Task: estimate the DFT-PBEsol result for SrAg$_{6}$F$_{8}$ [R-3] (-3% [1-100] uniaxial strain) (remark: doubtful).
Answer: average ε$_{∞}$ 4.215 and directionally averaged long-wavelength refractive index 2.053

Q: What does r²SCAN+rVV10 give for Hf$_{2}$ZrTi$_{3}$N$_{6}$ [C2/m]?
A: The volume per atom is 10.6 Å³ per atom.

Task: estimate the SevenNet-l3i5 (machine-learned potential) result for CrRh [Pmma].
Answer: heat of formation -0.11 eV atom⁻¹

Q: What does vdW-DF-C09 give for In [Cmcm]?
A: The volume per atom is 26.6 Å³ per atom.
Experimentally, In (I4/mmm) has a volume of 25.49 Å³/atom (diffraction).

Task: estimate the DFT (LDA) result for Pb2CdSnS4 [R-3m] (remark: without LO-TO splitting).
Answer: highest-frequency Γ mode without LO–TO splitting 245 1/cm

Task: estimate the BLYP result for LaNi$_{2}$As$_{2}$ [I4/mmm] (+0.75% equibiaxial strain in (001)).
Answer: average DOS within approximately ±0.2 eV of the Fermi level 0.483 states/eV per atom

Q: What does DFT-PBEsol give for BaRu$_{2}$C$_{2}$ [I4/mmm] (remark: without LO-TO splitting)?
A: The highest-frequency Γ mode without LO–TO splitting is 536 1/cm.

Task: estimate the DFT-PBEsol result for Ba$_{5}$Ta$_{4}$O$_{15}$ [P-3m1] (+0.8% [1-100] uniaxial strain).
Answer: volume per atom 14.1 Å³ per atom
Experiment gives unstrained Ba5Ta4O15 (P-3m1) a volume of 14.29 Å³/atom (298 K, diffraction).

Task: estimate the WC result for MgAg$_{2}$SnTe$_{4}$ [I-4] (+2.4% [100] uniaxial strain).
Answer: E$_{strained}$ − E$_{unstrained}$ 1.126 meV atom⁻¹ and σ$_{uniaxial}$ (tensile > 0) 0.454 GPa

Task: estimate the v2-sregTM result for MnZn3Se4 [P-43m].
Answer: hole conductivity effective mass (directional harmonic mean) 0.476 mₑ and maximum local spin moment 4.085 μ_B

Q: What does DFT-HSE06 give for AuLi$_{2}$Zn [F-43m]?
A: The average DOS within approximately ±0.2 eV of the Fermi level is 0.291 states/eV per atom and the mean magnitude of the group velocity on the Fermi surface is 10.60 10⁵ m/s.

Q: What does MS-B86bl give for CaHfN$_{2}$ [I-42d]?
A: The effective mass of electrons is 0.46 mₑ.